Simulation summary

Ga2N4SnZn (space group #82) by PBEsol (remark: without LO-TO splitting) => highest optical phonon frequency at Γ 651 cm^-1
B3NP2 (space group Imm2), -1.5% uniaxial strain along [010] by PET-MAD-S 1.6 (machine-learned potential) => energy difference ΔE with respect to the unstrained lattice 3.644 meV per atom, stress along the uniaxial loading direction (positive for tension) -7.997 GPa
AgCu2Pd3 (space group #123) by PBEsol => electron-phonon resistivity at 300 K 5 μΩ·cm
w-InN by PBEsol (remark: without LO-TO splitting) => highest optical phonon frequency at Γ 560 cm^-1 [experimental value: InN (F-43m): highest zone-centre phonon 457 cm⁻¹ (film, Raman scattering)]
Au2V (space group #139) by r2SCAN (remark: not the ground state) => theoretical density 14.74 g/cc, average nearest-neighbor distance 2.782 Å, lattice parameter a 3.398 Å, c 8.682 Å, ⟨d⟩ from the V site to its 10 NNs 2.813 Å
AlIrMgTi (space group #216) by HSE06 => calculated band gap 1.7 eV
Y2Co3RuP4 (space group C222) by r2SCAN => magnetic moment per atom 0.2 Bohr magnetons per atom
F6InLa (space group #225) by PET-MAD-S 1.6 (machine-learned potential) => formation enthalpy -3.6 eV per atom
CuSSbSi (space group #160) by PET-OMAD-S (machine-learned potential) => elastic tensor component C44 20.50 GPa, Voigt-Reuss-Hill Poisson ratio ν_VRH 0.303, vL (polycrystal) 4.707 km/s, isotropic aggregate VS 2.503 km/s, Debye temperature (elastic) 300.6 K
rock-salt CdSe, under biaxial strain of -1.2% in the (110) plane by HSE06 => wavenumber of the lowest-lying optical phonon at the Brillouin zone centre (negative if imaginary) 81.17 cm^-1
N3WY (space group #161), -3% [11-20] uniaxial strain, lateral dimensions fixed by r2SCAN => wavenumber of the lowest-lying optical phonon at the Brillouin zone centre (negative if imaginary) 123.0 cm^-1, mean electronic dielectric constant ε∞ 11.14, direction-averaged n(0) 3.337
anatase-type ZrO2 (space group I41/amd) by r2SCAN => atomic volume 14 Å3/atom [experimental value: ZrO2 (P21/c): volume 11.70 Å³/atom (diffraction)]
Ba2TlTaO6 (space group Fm-3m) by PBEsol => mean electronic dielectric constant ε∞ 5.307, direction-averaged n(0) 2.304, ne − no 0.000
AuGaMgY (space group #216), +2% [110] uniaxial strain, lateral dimensions fixed by HSE06 (remark: doubtful) => DOS near EF (about ±0.2 eV) 0.309 states/eV per atom
CdGa2O4 (space group #227), using the CdIn2O4 cell parameters by rev-vdW-DF2 => calculated minimum direct band gap 0.560 eV
NaAgF6 (space group R-3m), at 1.5 GPa by HSE06 => lattice parameter a 7.413 Å, c 6.672 Å, theoretical density 3.842 g/cc, average nearest-neighbor distance 1.968 Å
Ga6InP7 (space group #44) by r2SCAN => wavenumber of the lowest-lying optical phonon at the Brillouin zone centre (negative if imaginary) 60.49 cm^-1, mean electronic dielectric constant ε∞ 9.465, direction-averaged n(0) 3.076
Al2YZn3 (space group #191) by LDA => DOS near EF (about ±0.2 eV) 0.470 states/eV per atom
AsISe (space group #156) by RPA@r2SCAN (remark: doubtful: it includes the strain energy of another functional's geometry) => formation enthalpy -0.2 eV per atom
Ag2Al3Ga3 (space group #155) by r2SCAN => atomic volume 17 Å3/atom
VTaNbC3 (space group P4mm) by PET-OMat-S (machine-learned potential) => elastic tensor component C44 141.2 GPa, Voigt-Reuss-Hill Poisson ratio ν_VRH 0.253, vL (polycrystal) 7.494 km/s, isotropic aggregate VS 4.307 km/s, Debye temperature (elastic) 646.6 K
periclase (MgO) by GLLB-SC => calculated band gap 8.4 eV [experimental value: band gap 7.7 eV (rock salt)]
Ni2AgAl (space group Fmmm) by HISS => atomic volume 13 Å3/atom
AgRhRu2 (space group #47) by PBEsol => theoretical density 12.08 g/cc, average nearest-neighbor distance 2.589 Å, lattice parameter a 2.666 Å, b-axis length 3.894 Å, c 5.468 Å, ⟨d⟩ from the Rh site to its 12 NNs 2.682 Å
AsBSi2 (space group #122), +1% equibiaxial strain in (100), other strain components zero by r2SCAN => energy difference ΔE with respect to the unstrained lattice 2.732 meV per atom, ⟨σ∥⟩ (tension positive) 2.641 GPa
HfO4Zr (space group #119), at a pressure of 5 GPa by PET-OMat-S (machine-learned potential) => atomic volume 14 Å3/atom
Mn5Mo (space group C2/m) by PBEsol (remark: without LO-TO splitting) => highest optical phonon frequency at Γ 300 cm^-1
O6SSb2 (space group #15), under biaxial strain of -0.75% in the (010) plane by HSE06 => calculated band gap 4.4 eV
CoFeSi2Sr (space group #119), under biaxial strain of +2.25% in the (001) plane by HSE06 => wavenumber of the lowest-lying optical phonon at the Brillouin zone centre (negative if imaginary) 139.5 cm^-1
6H-ZnS (space group P63mc), at 1.5 GPa by AM05 => atomic volume 19 Å3/atom [experimental value: ZnS (16-layer polytype, P63mc) at ambient pressure: volume 19.78 Å³/atom (diffraction)]
GePbPt2Ti2 (space group #160) by PBEsol (remark: doubtful) => static dielectric constant κ 27
HNZr (space group #216) by HSE06 => atomic volume 10 Å3/atom